DFT results

[GLLB-SC] Ga3 In1 S1 Se3 (P3m1, No. 156), at 4.5 GPa: hole conductivity effective mass (directional harmonic mean) = 0.262 m₀
[DFT-LDA] rutile hafnium oxide: theoretical lowest direct band-gap energy E_dir = 3.822 eV [measured: HfO2 (monoclinic, P21/c): smallest direct gap 5.61 eV (powder, 300 K, diffuse reflectance)]
[DFT (PBE)] Ga2 In1 N3 (P-3m1, No. 164) (remark: without LO-TO splitting): highest optical phonon frequency at Γ = 574 cm^-1
[DFT (PBEsol)] As1 Nb3 P2 (Cm, No. 8), +4.5% biaxial strain in the (001) plane: distance from As to its farthest first-shell neighbor = 2.653 Å, out-of-plane strain ε⊥ for the (001) orientation = -3.453 %
[PET-OMat-S (machine-learned potential)] Cl3 Li2 N3 Na1 Sc3 (Cm, No. 8), +1.2% biaxial strain in the (010) plane: total energy per atom referenced to zero strain = 1.577 meV/atom, mean in-plane stress σ∥ (positive = tensile) = 1.371 GPa
[DFT (PBE)] magnesium titanate (I4/mcm, No. 140): theoretical band gap Eg = 2.14 eV [measured: MgTiO3 (R-3): band gap 3.7 eV (298 K)]
[revPBE] PdPt3Ge2Si2 (Pm), -1.2% biaxial strain in the (001) plane: mean density of states in a window of roughly ±0.2 eV centred on EF = 0.273 states/eV per atom
[GFN1-xTB (tight binding)] Co2NiSi6 (P-3m1): cell volume per atom = 14.0 Å³ per atom
[DFT (PBEsol)] Mg1 O3 Zn2 (Cmc2_1, No. 36), -1.5% biaxial strain in the (001) plane: distance from Zn to its farthest first-shell neighbor = 1.976 Å, out-of-plane strain ε⊥ for the (001) orientation = 1.570 %
[DFT-LDA] ScInN2 (Cm) (remark: doubtful): hole conductivity effective mass (directional harmonic mean) = 0.611 m₀
[LAK] alpha-ferrous sulfate (Cmcm, No. 63), spins ferromagnetic: largest local magnetic moment (spin contribution) = 3.697 μB [measured: FeSO4 (CrVO4 type, Cmcm): ordered moment 4.1 μB (for Fe)]
[PBE+U] Ni1 O4 Sb2 (P4_2/mbc, No. 135): E_f = -1.63 eV per atom
[DFT (PBEsol)] Ba1 Fe2 O6 Pb1 (P4/mmm, No. 123), -0.8% biaxial strain in the (001) plane: largest local magnetic moment (spin contribution) = 2.845 μB, mean in-plane stress σ∥ (positive = tensile) = -2.177 GPa
[MACE-MPA-0 (machine-learned potential)] Si4 Ta1 Zr1 (P2, No. 3): arithmetic mean of the Voigt and Reuss shear moduli = 112.5 GPa, modulus of elasticity (Hill average) = 282.4 GPa, Poisson's ratio (Hill) = 0.254, longitudinal wave velocity of the polycrystalline aggregate = 7.005 km/s, S-wave velocity of the polycrystalline material = 4.020 km/s, Debye temperature ΘD from the average sound velocity = 535.8 K
[PET-MAD-S 1.6 (machine-learned potential)] Al1 As2 In2 Sb1 (P3m1, No. 156): E_f = -0.35 eV per atom
[DFT-LDA] C2 Hf1 N3 Ta4 (R3m, No. 160), at 8 GPa: mean density of states in a window of roughly ±0.2 eV centred on EF = 0.288 states/eV per atom
[DFT (PBEsol)] Br5 Cd1 Cs3 (I4/mcm, No. 140) (remark: doubtful): hole conductivity effective mass (directional harmonic mean) = 2.513 m₀
[DFT-LDA] molybdenum ditelluride, atomically thin sheet, -0.8% uniaxial strain in its plane, at right angles to a shortest lattice vector: hole conductivity effective mass (directional harmonic mean) = 0.667 m₀, total energy per atom referenced to zero strain = 0.641 meV/atom, 2D uniaxial stress σ (positive in tension) = -0.727 N/m
[GFN1-xTB (tight binding)] Si1 Sn1 (F-43m, No. 216): cell volume per atom = 27.5 Å³ per atom
[MEAM (force field)] Ni1 Pd1 (P-6m2, No. 187), +1.5% biaxial strain in the (10-10) plane: cell volume per atom = 13.4 Å³ per atom
[LAK] In1 Li1 Ni1 Zr2 (Cmmm, No. 65): theoretical band gap Eg = 0.00 eV
[SevenNet-0 (machine-learned potential)] Cl1 La4 O4 P1 (C2/m, No. 12): softest optical mode frequency at q = 0 (negative if unstable) = 39.05 cm^-1
[vdW-DF-C09] hexagonal lanthanum oxide (P-3m1, No. 164): elastic tensor component C33 = 141.5 GPa, elastic tensor component C44 = 75.41 GPa
[r2SCAN meta-GGA] As4 Ga5 Sb1 (I-4m2, No. 119): theoretical lowest direct band-gap energy E_dir = 0.583 eV